First-principles data

DFT-HSE06 predicts that BaMgSi (Pnma) has a calculated VBM–CBM gap of 0.4 eV. DFT-PBEsol predicts that the EuFeO₃(100) surface (Pnma) (film thickness 8.0 Å) (remark: not the ground state) has a calculated VBM–CBM gap of 0.0 eV. As measured, EuFeO3 (Pnma) has a band gap of 2.31 eV (nanostructure, diffuse reflectance).